Simulation summary

1. RuOsP4 [P2/m]: PET-MAD-S 1.6 (machine-learned potential) cell volume per atom 15 Å³ per atom
2. Be2Rb2BrCl5 [Cm]: PBEsol cell volume per atom 28 Å³ per atom
3. Al2In3P4Sb [R3m]: PET-OMat-S (machine-learned potential) cell volume per atom 26 Å³ per atom
4. Sc6NiRu2Ir3 [C2/m], +3% uniaxial strain along [010]: vdW-DF2 cell volume per atom 18 Å³ per atom
5. Mg2NBr [R-3m]: r²SCAN cell volume per atom 15 Å³ per atom
6. MoN2 (molybdenum dinitride) [P63/mmc], at 20 GPa: PBEsol cell volume per atom 9 Å³ per atom
7. W2VTi [P4/mmm]: r²SCAN cell volume per atom 15 Å³ per atom
8. Mg2NiRh [P4/mmm]: MACE-MPA-0 (machine-learned potential) cell volume per atom 15 Å³ per atom
9. 2H-WS2 [P63/mmc], at 3 GPa: MACE-MPA-0+D3(BJ) (machine-learned potential) cell volume per atom 17 Å³ per atom [measured: WS2 (P63/mmc) at ambient pressure: volume = 17.68 Å³/atom (diffraction)]
10. Ca2AgAs [Fm-3m]: PBEsol+D3 cell volume per atom 23 Å³ per atom
11. Ag2PbS2 [P-3m1]: PBEsol cell volume per atom 21 Å³ per atom
12. GaAl3SrBaO8 [P3]: rMS-RPBEl cell volume per atom 14 Å³ per atom